{"compound": "Pb2ZrSnO6", "space_group": "P4mm", "method": "PET-OMat-S (machine-learned potential)", "average volume per atom [Å3/atom]": 14.6}
{"compound": "wurtzite aluminum antimonide", "measured": "AlSb (F-43m): volume = 28.86 Å³/atom (diffraction)", "method": "PW91", "average volume per atom [Å3/atom]": 29.9}
{"compound": "Hg3S2Te", "space_group": "C2", "system": "+2.4% biaxial strain in the (100) plane", "method": "PBE+D3", "average volume per atom [Å3/atom]": 27.5}
{"compound": "Cs (cesium)", "space_group": "Im-3m", "system": "-0.8% axial strain in the [001] direction", "measured": "unstrained Cs (Im-3m): volume = 110.45 Å³/atom (5 K, diffraction)", "method": "vdW-DF2", "average volume per atom [Å3/atom]": 85.2}
{"compound": "ordered Sn0.5Si0.125Ge0.375", "space_group": "Cm", "system": "biaxial ε∥ = +3%, (001) plane", "method": "PW91", "average volume per atom [Å3/atom]": 30.8}
{"compound": "In9Ga3Se6TeS5", "space_group": "P31m", "system": "-2% biaxial strain in the (0001) plane", "method": "PBE+D3(BJ)", "average volume per atom [Å3/atom]": 26.8}
{"compound": "bcc Fe", "space_group": "Im-3m", "system": "+1.5% biaxial strain in the (111) plane", "measured": "unstrained Fe (Im-3m): volume = 11.73 Å³/atom (diffraction)", "method": "DFT-PBEsol", "average volume per atom [Å3/atom]": 11.0}
{"compound": "ordered InGa0.5Al0.5S3", "space_group": "P-6m2", "system": "external pressure of 1 GPa", "method": "PET-OMat-S (machine-learned potential)", "average volume per atom [Å3/atom]": 21.2}
{"compound": "Ag3In", "space_group": "P-3m1", "system": "biaxial ε∥ = -2.4%, (0001) plane", "measured": "unstrained Ag3In (Pm-3m): volume = 17.79 Å³/atom (diffraction)", "method": "DFT-r2SCAN", "average volume per atom [Å3/atom]": 18.4}
{"compound": "SnC (tin carbide)", "space_group": "P63/mmc", "method": "DFT (LDA)", "average volume per atom [Å3/atom]": 22.1}
{"compound": "Cs2Se3", "space_group": "Cmc21", "measured": "volume = 37.86 Å³/atom (diffraction)", "method": "DFT-PBEsol", "average volume per atom [Å3/atom]": 36.0}
{"compound": "PbZnSSe", "space_group": "R3m", "method": "PET-OMAD-S (machine-learned potential)", "average volume per atom [Å3/atom]": 21.6}